In experiments on As2S3 (P21/c), the volume is 23.38 Å³/atom (diffraction). When orpiment (arsenic trisulfide) is calculated with r²SCAN+rVV10, the mean atomic volume is 24 Å3/atom.